## Zr3Pd3Bi4 (I-43d, no. 220)
r²SCAN+rVV10 results
ΔEf: -0.51 eV per atom

## Li2EuBe2Si2 (R-3m, no. 166)
r²SCAN+rVV10 results
G: 55.8 GPa
Young's modulus: 126 GPa

## RbCuF4 (I4/mcm, no. 140), no spin
r²SCAN+U results
ΔEf: -2.16 eV per atom

## α-PbF2
r²SCAN results
ΔEf: -2.53 eV per atom
expt.: formation enthalpy = -664 kJ/mol (orthorhombic)

## δ-Al(OH)3
r²SCAN results
net magnetic moment μ: 0.00 μB/atom

## AcCu3Te3 (R-3, no. 148)
r²SCAN results
average volume per atom: 26.7 Å³ per atom

## antifluorite Na2Te
r²SCAN results
G: 12.4 GPa
Young's modulus: 31 GPa

## KCoSi2O6 (C2/c, no. 15), no spin
r²SCAN results
density ρ: 3.89 g/cc
E_coh: 5.55 eV per atom

## LaNbO4 (I4_1/a, no. 88)
PBE results
average volume per atom: 14.4 Å³ per atom
expt.: LaNbO4 (C2/c): volume = 13.95 Å³/atom (diffraction)

## CsTe (Pm-3m, no. 221)
PBE results
average volume per atom: 48.5 Å³ per atom

## AcZn2GeSi (P4/nmm, no. 129)
r²SCAN+rVV10 results
G: 29 GPa
Young's modulus: 78 GPa

## Ta5Ni2OsSe2 (P4mm, no. 99)
r²SCAN+rVV10 results
average volume per atom: 16.8 Å³ per atom

## Na3AuSe2 (R-3c, no. 167)
r²SCAN+rVV10 results
average volume per atom: 25.2 Å³ per atom

## gupeiite (Fe3Si), transition: Curie
PBE linear response, mean field results
linear-response mean-field estimate of the Curie point: 1042 K

## Zr4As3 (I-43d, no. 220)
r²SCAN results
density ρ: 7.20 g/cc
E_coh: 5.66 eV per atom
Fermi-level density of states: 0.62 per eV per atom

## HfOs2 Laves phase
r²SCAN results
G: 97.5 GPa
Young's modulus: 263 GPa

## Nb2FePdSn2 (I-42d)
PBE results
average volume per atom: 19.1 Å³ per atom

## Rb3Re3AuAs3 (P6_3/m, no. 176)
r²SCAN+rVV10 results
average volume per atom: 28.1 Å³ per atom

## SnGeO3 (R-3)
r²SCAN results
average volume per atom: 15.4 Å³ per atom

## ZrCl (P-3m1)
isotropic Eliashberg theory in PBEsol results
superconducting Tc within the isotropic approximation to Eliashberg theory: 9.3 K

## NaAu(CO3)2 (Cmme, no. 67)
r²SCAN results
calculated min. direct gap: 2.52 eV

## LiPO2F2 (P4_2mc, no. 105), start: r²SCAN
G0W0 from r²SCAN results
minimum over k of Ec(k) − Ev(k) in r2SCAN-based G0W0: 10.93 eV
Eg,dir − Eg (G0W0 on r2SCAN): 0.00 eV

## Cs2NiO4 (Pnma, no. 62)
r²SCAN+U results
average volume per atom: 20.7 Å³ per atom

## CsAu (Cmcm, no. 63)
PBE results
net magnetic moment μ: 0.00 μB/atom